PBEsol gives tetragonal Cu2Ag (I4/mmm) an elastic Debye temperature of 286.1 K. HSE06 gives triclinic Zr4ZnCdS (P-1) a density of states within about 0.4 eV of the Fermi level of 0.624 states/eV per atom. PET-OMat-S (machine-learned potential) gives orthorhombic NiAu4Cu3 (Pmmm) a volume of 14.7 Å³/atom. PET-OMAD-S (machine-learned potential) predicts that rock-salt ScN (Fm-3m) has a volume of 11.1 Å³/atom. As measured, ScN (Fm-3m) has a volume of 11.39 Å³/atom (diffraction). LDA predicts that Mo2STe3 (P3m1) (+3% biaxial strain in the (0001) plane) has an energy relative to the unstrained cell of 22.61 meV/atom and a mean in-plane stress, positive in tension of 5.125 GPa. PBEsol predicts that rhombohedral Pt3Mn4 (R3) (at a pressure of 15 GPa) (remark: not the ground state; doubtful: the cells may be in different spin or electronic states, so their differences needn't come from the stated change) has a net magnetic moment of 0.01 μB/atom. SCAN+rVV10 gives cubic NbCr3C4 (Pm-3m) ((001) biaxial strain, ε = -1%) (remark: doubtful) an energy relative to the unstrained cell of 3.325 meV/atom and a mean in-plane stress, positive in tension of -5.874 GPa. PBEsol predicts that Ba2CoAuN (P4/mmm) (-1% biaxial strain in the (001) plane) has a volume of 22.1 Å³/atom. HSE06 gives Pb5Se2I6 (C2/m) a calculated smallest direct gap of 2.280 eV. LDA gives trigonal Na2BeGeP2 (P3m1) a formation energy of -0.38 eV/atom. WC predicts that trigonal W2Re2S5Te3 (P3m1) (biaxially strained by +2% in the (0001) plane, cell otherwise fixed) has a calculated band gap of 0.00 eV. PBEsol predicts that MgZnSn (P63/mmc) (remark: without LO-TO splitting) has a highest zone-center phonon frequency of 265 cm-1. MACE-MPA-0 (machine-learned potential) predicts that tetragonal UPdAs2 (P4/nmm) has a volume of 19.4 Å³/atom. HSEsol gives hexagonal Nb3Ni2 (P63/mmc) (+3.38% shear deformation between [11-20] and [0001]) a calculated band gap of 0.00 eV. BEEF-vdW gives orthorhombic AuGa2 (Pbca) (with the lattice vectors of AuSn2) a density of states within about 0.4 eV of the Fermi level of 0.489 states/eV per atom. HSE06 predicts that cubic Ag2MnI6 (Fm-3m) has a net magnetic moment of 0.34 μB/atom. PBEsol+U gives a sheet of LaI3 an ionization energy of 5.91 eV. rVV10 predicts that triclinic Sn6H16O4P2 (P-1) (biaxially strained by +1.5% in the (100) plane, cell otherwise fixed) (remark: doubtful: it relaxed to a cell whose proportions differ from the given one's by over 8%) has a calculated smallest direct gap of 2.042 eV. PET-OMat-S (machine-learned potential) gives rhombohedral Al6BAs7 (R3m) ((0001) biaxial strain, ε = +0.75%) a volume of 22.5 Å³/atom. GLLB-SC gives tetragonal ordered Mg0.5Cd0.5S (P-4m2) a mean electron effective mass of 0.27 m_e. r²SCAN+SOC gives tetragonal SnSi2 (I4/mmm) (remark: doubtful: it includes the strain energy of another functional's geometry) an energy relative to the C2/m structure of 121.6 meV/atom. HSE06+D3 gives tetragonal PICl6 (P-421m) (at a pressure of 8 GPa) an onset of strong absorption (10 per μm) of 4.295 eV, a reflectance at 589 nm of 12.96 %, a refractive index at 589 nm of 2.125, an extinction coefficient at 589 nm of 0.000, a refractive index at 193 nm of 1.748 and an extinction coefficient at 193 nm of 0.839. N12 gives rhombohedral Hf5Ti2N3 (R-3m) a volume of 14.8 Å³/atom. PBEsol gives rhombohedral Pb2Cd2SSe3 (R3m) (remark: doubtful) a mean electronic relative permittivity of 8.164 and a long-wavelength refractive index (mean over directions) of 2.857.